| Crystal | Space group | System | Method | Remark | Result | measured |
|---|---|---|---|---|---|---|
| GaNi6Si | P4/mmm | uniaxial [110] strain of +2% | WC | - | density of states N(E) averaged over approximately EF ± 0.2 eV 0.920 states/eV per atom | - |
| MoSeTe | - | 2D slab | DFT-LDA | doubtful | density of states N(E) averaged over approximately EF ± 0.2 eV 0.228 states/eV per atom | - |
| HfNb2Si6 | C222 | fixed Nb2VSi6 cell | DFT (r2SCAN) | - | density of states N(E) averaged over approximately EF ± 0.2 eV 0.204 states/eV per atom | - |
| Au2Zr | I4/mmm | - | DFT (PBEsol) | - | density of states N(E) averaged over approximately EF ± 0.2 eV 0.545 states/eV per atom; Fermi velocity averaged over the Fermi surface 2.422 10⁵ m/s | - |
| Pb3Y | Pm-3m | - | PW91 | - | density of states N(E) averaged over approximately EF ± 0.2 eV 0.616 states/eV per atom; shear modulus (VRH average) 9.30 GPa; Hill-averaged Young's modulus 26.29 GPa; single-crystal elastic constant C11 54.59 GPa; single-crystal elastic constant C12 48.07 GPa; single-crystal elastic constant C44 18.14 GPa | - |
| Ca2TiNbO6 | P4/mmm | - | DFT (PBE) | - | density of states N(E) averaged over approximately EF ± 0.2 eV 0.188 states/eV per atom | - |
| ordered K0.5Na1.5Ga3 | I4mm | at 4.5 GPa | DFT-LDA | - | density of states N(E) averaged over approximately EF ± 0.2 eV 0.068 states/eV per atom | - |
| Ba2FeVO6 | Pmm2 | -3% biaxial strain in the (100) plane | DFT (PBEsol) | - | density of states N(E) averaged over approximately EF ± 0.2 eV 0.267 states/eV per atom; spin polarization near EF -30.03 %; largest on-site spin moment 2.828 μB; mean biaxial stress (tension positive) -5.061 GPa | - |
| PtGe2 | Pnnm | +1% biaxial strain in the (100) plane | optB88-vdW | - | density of states N(E) averaged over approximately EF ± 0.2 eV 0.387 states/eV per atom | - |
| Al2O6PbSr | P4/mmm | - | r²SCAN+rVV10 | doubtful: the average over energy may be far from the value at the Fermi level itself, and can even change the other way | density of states N(E) averaged over approximately EF ± 0.2 eV 0.481 states/eV per atom | - |
| TlAuSe | P4/mmm | at 15 GPa | DFT (PBEsol) | - | density of states N(E) averaged over approximately EF ± 0.2 eV 0.380 states/eV per atom | - |
| ordered Zr0.5Ti0.5N | P4/mmm | [001] axis strained by -1.5%, remaining dimensions unchanged | DFT-LDA | - | density of states N(E) averaged over approximately EF ± 0.2 eV 0.388 states/eV per atom; Fermi velocity averaged over the Fermi surface 7.790 10⁵ m/s | - |
| RuRh | C2 | +0.5% biaxial strain in the (010) plane | DFT (PBE) | - | density of states N(E) averaged over approximately EF ± 0.2 eV 0.992 states/eV per atom | - |
| ordered Ta0.5Nb0.5Co3 | P4/mmm | uniaxial [100] strain of +2% | DFT (PBEsol) | - | density of states N(E) averaged over approximately EF ± 0.2 eV 1.021 states/eV per atom; strain energy Es 4.071 meV per atom; σ (uniaxial, tension positive) 5.649 GPa | - |
| GeMnPd | P-62m | - | DFT (PBE) | - | density of states N(E) averaged over approximately EF ± 0.2 eV 0.308 states/eV per atom; spin polarization near EF -35.13 %; largest on-site spin moment 3.368 μB | - |
| CNRuTi | P6_3mc | at 4 GPa | SCAN | - | density of states N(E) averaged over approximately EF ± 0.2 eV 0.415 states/eV per atom | - |
| B2Os2Th | Fddd | - | DFT (PBEsol) | - | density of states N(E) averaged over approximately EF ± 0.2 eV 0.312 states/eV per atom | - |
| Ni2MnIn | Fm-3m | - | DFT (r2SCAN) | - | density of states N(E) averaged over approximately EF ± 0.2 eV 0.688 states/eV per atom; Fermi velocity averaged over the Fermi surface 4.602 10⁵ m/s; spin polarization near EF -48.84 %; largest on-site spin moment 3.724 μB | ordered moment = 3.7 μB (for Mn, 15 K, XMCD) |
| β-MnNi | - | - | rSCAN | - | density of states N(E) averaged over approximately EF ± 0.2 eV 0.537 states/eV per atom; Fermi velocity averaged over the Fermi surface 4.570 10⁵ m/s; spin polarization near EF -43.31 %; largest on-site spin moment 3.776 μB | - |
| NbMoS4 | Pm | - | PBE+D3(BJ) | - | density of states N(E) averaged over approximately EF ± 0.2 eV 0.478 states/eV per atom | - |
| Li2TaTe2 | P-4m2 | fixed Li2VTe2 cell | rSCAN | - | density of states N(E) averaged over approximately EF ± 0.2 eV 1.122 states/eV per atom | - |
| Co3PdSi4 | R3 | - | DFT (PBEsol) | - | density of states N(E) averaged over approximately EF ± 0.2 eV 0.435 states/eV per atom | - |
| Pd3AgSn | R3m | - | DFT (PBEsol) | - | density of states N(E) averaged over approximately EF ± 0.2 eV 0.902 states/eV per atom | - |
| Ge4NiPt2Zr | Pm | - | RPBE | - | density of states N(E) averaged over approximately EF ± 0.2 eV 0.500 states/eV per atom | - |
| IrCo7 | P-6m2 | +3% biaxial strain in the (0001) plane, other dimensions held | DFT (PBE) | - | density of states N(E) averaged over approximately EF ± 0.2 eV 1.044 states/eV per atom; spin polarization near EF -39.02 %; largest on-site spin moment 1.711 μB | - |
| AgAlTa6 | Pm-3 | (001) biaxial strain, ε = -0.75% | DFT-LDA | - | density of states N(E) averaged over approximately EF ± 0.2 eV 1.369 states/eV per atom; strain energy Es 2.416 meV per atom; mean biaxial stress (tension positive) -3.080 GPa | - |
| ordered Ta0.5Nb0.5N | C2/m | (001) biaxial strain, ε = -1.5% | DFT (PBE) | - | density of states N(E) averaged over approximately EF ± 0.2 eV 0.184 states/eV per atom; strain energy Es 10.18 meV per atom; mean biaxial stress (tension positive) -10.49 GPa | - |
| Pd4Si3V2 | Amm2 | - | DFT (r2SCAN) | - | density of states N(E) averaged over approximately EF ± 0.2 eV 0.416 states/eV per atom | - |
| ZrGe2O | Cmmm | - | DFT (PBEsol) | - | density of states N(E) averaged over approximately EF ± 0.2 eV 0.301 states/eV per atom | - |
| HfTe6VZr | P3m1 | - | DFT (PBEsol) | - | density of states N(E) averaged over approximately EF ± 0.2 eV 0.490 states/eV per atom; spin polarization near EF 43.16 %; largest on-site spin moment 1.610 μB | - |
| HfTe2 | P-3m1 | - | PBE+D3(BJ) | - | density of states N(E) averaged over approximately EF ± 0.2 eV 0.295 states/eV per atom; Drude plasma energy ħω_p averaged over directions 2.785 eV; free-carrier plasma energy in the ab plane 3.170 eV; Drude plasma energy ħω_p along the c axis 1.779 eV; directionally averaged resistivity–mean free path product 35.63 10⁻¹⁶ Ω m²; resistivity–mean free path product in the basal plane 27.48 10⁻¹⁶ Ω m² | - |
| Cd3SSeTe | P3m1 | - | DFT (r2SCAN) | - | density of states N(E) averaged over approximately EF ± 0.2 eV 0.153 states/eV per atom | - |